| Compound | Space group | Theory | ΔH_f [eV per atom] | experimental value |
|---|---|---|---|---|
| ilmenite FeTiO3 | R-3 | r²SCAN+D3 | -2.56 | formation enthalpy -1237 kJ/mol, or -2.565 eV/atom (298 K, Kubaschewski's thermochemical tables) |
| hexagonal Laves phase CaMg2 | - | r2SCAN meta-GGA | -0.13 | formation enthalpy -42 kJ/mol (C14 Laves) |
| Ba2GaSe4 | P21/c | DFT-LDA | -1.46 | - |
| AsCs3Nb2Se11 | Cc | r²SCAN+rVV10 | -0.90 | - |